Ba2NbO6Ru [P4/mmm, tetragonal], at p = 7.5 GPa
functional: GGA-PBEsol
total magnetic moment per atom: 0.10 μB per atom

Co6Nb7 μ phase, ε_biax = +2% in the (0001) plane
functional: GGA-PBE
theoretical band-gap energy: 0.00 eV

Ba2HfO6Ru [P4/mmm, tetragonal], ε_biax = -0.8% in the (001) plane
functional: GGA-PBEsol
remark: not the ground state
average DOS within approximately ±0.2 eV of the Fermi level: 0.377 states/eV per atom
near-EF spin polarization: 12.02 %
maximum site-projected spin moment: 0.891 μB

Sb2Se2Te, 2D form, +1.5% equibiaxial in-plane strain
functional: r²SCAN
frequency of the lowest Γ-point optical mode (negative values denote imaginary frequencies): 29.74 cm⁻¹

chalcopyrite CuGaSe2 [I-42d, tetragonal]
functional: PET-MAD-S 1.6 (machine-learned potential)
elastic stiffness constant C44: 38.42 GPa
isotropic Poisson ratio (VRH): 0.309
aggregate compressional wave velocity VP: 4.275 km s⁻¹
transverse sound velocity vt of the polycrystalline aggregate: 2.246 km s⁻¹
θD from elastic constants: 267.3 K
measured: Debye temperature 275 K (chalcopyrite)

Li2TaVO6 [R-3]
functional: PW91
remark: doubtful: it includes the strain energy of another functional's geometry
E_form: -2.45 eV/atom

CsCl-type CsAu [Pm-3m], +2% uniaxial strain along [110], other dimensions held
functional: PBE+D3
theoretical band-gap energy: 1.11 eV
measured: unstrained CsAu (Pm-3m): optical gap 2.6 eV (optical absorption)

ordered AlSb0.25P0.75 [P-43m, cubic], [001] axis strained uniaxially by -1%
functional: GFN1-xTB (tight binding)
volume: 22.0 A^3/atom

B6N5P [R3, rhombohedral], ε_biax = -3.6% in the (0001) plane
functional: HSE06@PBE
theoretical direct gap Eg,dir: 4.568 eV

L10 RhTi
functional: PET-OMAD-S (machine-learned potential)
volume: 14.4 A^3/atom
measured: volume 14.60 Å³/atom (diffraction)

BaS2Zr [R-3m, rhombohedral]
functional: GGA-PBE
average DOS within approximately ±0.2 eV of the Fermi level: 0.514 states/eV per atom
average Fermi velocity: 3.905 10⁵ m/s

InS, sheet, +1.6% uniaxial strain in its plane, at right angles to a shortest lattice vector, other dimensions held
functional: PBE+D2
remark: doubtful
hole effective mass (harmonic mean over directions): 3.443 m_0

ordered Sc0.4In0.2Al0.4N [Immm, orthorhombic], +3% axial strain along [100] at fixed cross-section
functional: r²SCAN
hole effective mass (harmonic mean over directions): 0.585 m_0
E_strain: 12.96 meV atom⁻¹
uniaxial stress (+ tensile, − compressive): 13.09 GPa

NbO4Sc [Cmmm, orthorhombic]
functional: GGA-PBE
volume: 12.1 A^3/atom

Co2IrRh [Cm, monoclinic], [010] axis strained uniaxially by -2%
functional: GGA-PBEsol
unit-cell parameter a: 8.597 Å
cell length b: 2.570 Å
cell parameter along the c axis: 4.427 Å
density: 14.26 g/cm^3
nearest-neighbor distance averaged over all atoms: 2.521 Å
shortest Rh–neighbor distance in the first coordination shell: 2.526 Å

InGaSeTe [R3m]
functional: LDA
bulk elastic modulus: 29 GPa

STe2Zn3 [Cmc21, orthorhombic]
functional: HSE06@PBE
theoretical band-gap energy: 2.41 eV

CCr2N2Nb [P3m1, trigonal]
functional: SevenNet-0 (machine-learned potential)
volume: 9.6 A^3/atom

F3Pd4S5 [Imm2, orthorhombic], at p = 12 GPa
functional: r²SCAN
theoretical band-gap energy: 0.00 eV

ordered MnTe0.75Se0.25 [Pm-3m, cubic]
functional: GGA-PBE
remark: not the ground state
volume: 22.7 A^3/atom

AuHf2 [I4/mmm, tetragonal], -2.25% axial strain along [100] at fixed cross-section
functional: GGA-PBEsol
average DOS within approximately ±0.2 eV of the Fermi level: 0.350 states/eV per atom
average Fermi velocity: 5.171 10⁵ m/s
E_strain: 7.232 meV atom⁻¹
uniaxial stress (+ tensile, − compressive): -5.357 GPa

CdMg2O3 [P3m1, trigonal]
functional: GGA-PBE
volume: 13.7 A^3/atom

β-Mg2O7P2
functional: LAK
electron band mass: 0.46 m_0

RbCoTa2O7 [Pmma]
functional: r²SCAN
maximum site-projected spin moment: 1.790 μB